Simulation summary

1. monoclinic Ag1 Au1 Bi1 Se3 in P21/m, #11, (010) face, 8.2 Å film: MS-B86bl theoretical min. direct gap 0.974 eV
2. Y2CI2 in P-3m1: LDA theoretical min. direct gap 0.776 eV
3. monoclinic Ba2 Ge1 O2 Te2 in P21/m, #11, (010) face, 12.8 Å film: HSE03 theoretical min. direct gap 1.957 eV
4. alpha-YSF in P4/nmm, (100) surface, 3.7 Å film: HSE theoretical min. direct gap 4.484 eV
5. Br1 Li1, (11-20) slab, about 8 Å thick: HSE theoretical min. direct gap 6.156 eV
6. monoclinic Sb1 Sc1 Se2 Te1 in Cm, #8, freestanding sheet, 1 layer: LDA theoretical min. direct gap 0.886 eV
7. trigonal Al1 O3 Si1 in P-31m, #162, (10-10) face, 12.3 Å film: HSE theoretical min. direct gap 5.152 eV
8. GaAl4PAs4 in Cm, (010) surface, 8.0 Å film: rSCAN theoretical min. direct gap 1.530 eV
9. tetragonal Ag1 Ba1 F1 S1 in P4/nmm, #129, (100) face, 8.4 Å film: r²SCAN theoretical min. direct gap 1.850 eV
10. monoclinic Bi1 Br1 S1 in P21/m, #11, freestanding sheet, 2 layers: TASK theoretical min. direct gap 3.070 eV [experimental value: Bi1 Br1 S1 (Pnma): smallest direct gap 1.97 eV (nanostructure, diffuse reflectance)]
11. orthorhombic Al2 O3 in Cmc21, #36: optB88-vdW theoretical min. direct gap 4.334 eV [experimental value: Al2 O3 (hR10, R-3c): band gap 8.7 eV (ceramic, >99% purity)]
12. Ag2CdSiSe2Te2 in Fmm2, (110) surface, 12.1 Å film: HSE (remark: doubtful: the cells may differ in a second way, such as a distortion that only some of them made, so their differences needn't come from the stated change) theoretical min. direct gap 1.767 eV
13. Ge4SSe3 in P21/m, sheet, 3 layers: HSE theoretical min. direct gap 1.678 eV, m_h* (harmonic average over directions) 0.412 m_e
14. monoclinic Cs2 S4 Sn2 Sr1 in C2/m, #12, (100) face, 7.9 Å film: HISS+SOC theoretical min. direct gap 2.653 eV
15. monoclinic Mo3 S9 Se1 W2 in Cm, #8: rVV10 theoretical min. direct gap 1.417 eV
16. tetragonal F1 H2 K2 Rb1 in I4/mmm, #139, (110) face, 5.6 Å film: LDA (remark: doubtful) theoretical min. direct gap 3.825 eV
17. monoclinic Ga4 In2 S3 Te3 in Cm, #8, freestanding sheet, 1 layer: HSE06+D3(BJ) theoretical min. direct gap 2.237 eV, m_h* (harmonic average over directions) 0.270 m_e
18. monoclinic Cu2 Ga1 In1 Se2 Te2 in C2, #5, (100) face, 8.8 Å film: HSE theoretical min. direct gap 1.781 eV
19. trigonal ordered In0.25Al0.75As in P3m1, #156, (11-20) face, 4.1 Å film: HSE theoretical min. direct gap 2.788 eV
20. tetragonal Nb1 O6 Ta2 in P42/mnm, #136, (101) face, 8.6 Å film: r²SCAN theoretical min. direct gap 0.331 eV
21. AgPbSeF in P4/nmm, (100) surface, 12.3 Å film: MS1 theoretical min. direct gap 1.570 eV
22. monoclinic Ca1 P4 in P21/c, #14, (010) face, 10.3 Å film: LDA theoretical min. direct gap 0.996 eV
23. cubic Cl6 Cs2 Se1 in Fm-3m, #225, (110) face, 3.6 Å film: HSE12s theoretical min. direct gap 3.977 eV
24. rhombohedral As4 Ga4 S1 Zn1 in R3m, #160: r2SCAN+D3(BJ)-ATM theoretical min. direct gap 1.113 eV